Computed values

Compound	Symmetry	System	Theory	Volume [Å³ per atom]	measured
In3GaSe4	I-42m	+0.75% [001] uniaxial strain	PET-OMAD-S (machine-learned potential)	25.6	-
potassium dichloroargentate (KAgCl2)	Cm	-	PBEsol	31.8	-
In6As5Sb	P3m1	under biaxial strain of -1.5% in the (11-20) plane	LDA	28.2	-
TiAl3N4	Pm-3m	-	PBE	8.9	-
CaF2-type cobalt disilicide	-	under biaxial strain of +0.8% in the (001) plane	PBEsol	12.6	unstrained CoSi2 (Fm-3m): volume 12.87 Å³/atom (diffraction)
Ba2ZrTiO6	Fm-3m	under biaxial strain of +0.8% in the (110) plane	SevenNet-l3i5+D3(BJ) (machine-learned potential)	14.1	-
In2PAs	Cm	-	LDA	26.2	-
Cs2RbMn2F7	I4/mmm	-	PBE+U	18.7	-
GeScInTe4	I-4m2	-	PBEsol	28.9	-
NaLiSi2	C2/c	-	PBE	26.0	-
tetragonal Mo5Si3	I4/mcm	+3% biaxial strain in the (110) plane	PET-OMat-S (machine-learned potential)	15.0	unstrained Mo5Si3 (I4/mcm): volume 14.17 Å³/atom (diffraction)
Al4PAs2Sb	Amm2	-	r2SCAN+D3(BJ)-ATM	23.6	-
W3Mo	P2/m	-0.75% uniaxial strain along [100]	EAM (force field)	15.8	-
Co2Fe2Ni	I4mm	-	MEAM (force field)	11.4	-
TiWN2	P-6m2	under biaxial strain of +1% in the (0001) plane	PBE	10.0	-
Ti2Ta3N5	R-3m	at 20 GPa	PBEsol	9.5	-
Pd6AlBBi	P-6	-1.2% [0001] uniaxial strain	PET-OMat-S (machine-learned potential)	15.3	-
rock salt lead selenide	Fm-3m	under 0.5 GPa	PBEsol	28.2	PbSe (Fm-3m) at ambient pressure: volume 28.67 Å³/atom (298 K, diffraction)
ZrSe3	P21/m	+0.75% uniaxial strain along [100]	rev-vdW-DF2	24.0	unstrained ZrSe3 (P21/m): volume 23.74 Å³/atom (diffraction)
Ga3AlN4	P3m1	-	GFN1-xTB (tight binding)	12.8	-
PZT 50/50 (Pb2ZrTiO6)	I4mm	under biaxial strain of -0.8% in the (001) plane	r²SCAN	13.5	-
AlBNP	P-6m2	-	LDA	15.2	-
CuAl2O2S2	Imma	+0.5% uniaxial strain along [010]	SevenNet-l3i5 (machine-learned potential)	12.9	-
MgSnO2	P4mm	-	PBE+D3(BJ)	17.1	-
ScGaO3	Cm	-	LDA	10.9	-
VGeSi	F222	under biaxial strain of +0.8% in the (010) plane	PET-OMat-S (machine-learned potential)	14.0	-
Te	C2/m	-	LDA	31.4	Te (P3121): volume 34.00 Å³/atom (diffraction)
GeSiO4	Cmmm	-0.5% biaxial strain in the (100) plane	PET-OMAD-S (machine-learned potential)	8.5	-
hexagonal WSi2	P6222	-	r²SCAN	13.3	WSi2 (I4/mmm): volume 13.48 Å³/atom (diffraction)
Mg5CuO6	C2/m	-	PBE	9.6	-
SrHfMn2Ga10	Pmmm	under biaxial strain of -1.2% in the (001) plane	MACE-MPA-0 (machine-learned potential)	17.9	-
Ta2AsP	Imm2	under biaxial strain of -0.75% in the (001) plane	PET-MAD-S 1.6 (machine-learned potential)	16.4	-